First-principles data

[EAM (force field)] Cu5Ni4Co [P-6m2, #187]: average volume per atom = 11.5 Å3/atom
[revTPSS] PbLi2SiO4 [P3_121, #152] (remark: doubtful: it includes the strain energy of another functional's geometry): enthalpy of formation = -2.19 eV per atom
[PET-OMat-S (machine-learned potential)] Sn2Cu3Ag3 [Pmm2, #25]: lowest zone-center optical phonon frequency (negative if imaginary) = 20.52 1/cm
[GGA-PBE] Zr2Se3S, ultrathin sheet, lattice fixed to that of Pt2Se3S: electron affinity = 5.26 eV
[HSE06@PBE] LaH2F [P4/mmm, #123]: calculated lowest direct bandgap = 3.318 eV
[GGA-PBEsol] CoSi2 (cobalt disilicide) [I4/mmm, #139]: enthalpy of formation = -0.22 eV per atom; vs observed: CoSi2 (Fm-3m): formation enthalpy -98.7 kJ/mol (powder, 298 K, Knudsen effusion mass spectrometry)
[GGA-PBEsol] Al2SbAs [F-43m, #216]: a-axis lattice constant = 11.86 Å, ρ = 3.993 g cm⁻³, mean nearest-neighbor separation = 2.529 Å
[PBE+D3] hexagonal cadmium telluride: average volume per atom = 34.5 Å3/atom; vs observed: CdTe (F-43m): volume 34.01 Å³/atom (diffraction)
[PET-OMat-S (machine-learned potential)] HfTa2Si6 [C222], +0.8% biaxial strain in the (010) plane: strain energy = 2.331 meV/atom, mean biaxial stress (tension positive) = 3.035 GPa
[GGA-PBEsol] BiSbTe3, ultrathin sheet, under an in-plane biaxial strain of -3%: electron affinity = 3.90 eV
[GGA-PBEsol] cubic Laves phase lanthanum dialuminide [Fd-3m, #227]: enthalpy of formation = -0.51 eV per atom; vs observed: formation enthalpy -36 kcal/mol (298 K)
[HSE06] 4H-germanium carbide, (0001) in-plane biaxial strain of +2%: calculated lowest direct bandgap = 3.703 eV